Calculated properties

bcc Fe [Im-3m], +3% biaxial strain in the (001) plane
functional: PET-OMat-S (machine-learned potential)
mean atomic volume: 11.8 Å3/atom
experiment: unstrained Fe (Im-3m): volume = 11.84 Å³/atom (diffraction)

NbPF [P-6m2]
functional: optB88-vdW
density of states N(E) averaged over approximately E_F ± 0.2 eV: 0.425 states/eV per atom